Calculated properties

r2SCAN+rVV10 predicts that Na₃B₃O₄(OH)₄ (space group No. 9) has an atomic volume of 9.2 Å3/atom. As measured, Na3B3O4(OH)4 (Cc) has a volume of 9.50 Å³/atom (293 K, diffraction).

rev-vdW-DF2 predicts that tetradymite-type Sb₂Te₂Se has an atomic volume of 30.9 Å3/atom. When Sb2Te2Se (R-3m) is measured, the volume is 30.32 Å³/atom (302 K, diffraction).

r2SCAN+rVV10 gives BaZnBr₄ (space group No. 141) an atomic volume of 36.5 Å3/atom.

r2SCAN predicts that Gd₃Au₄Cd (space group No. 229) has an atomic volume of 22.7 Å3/atom.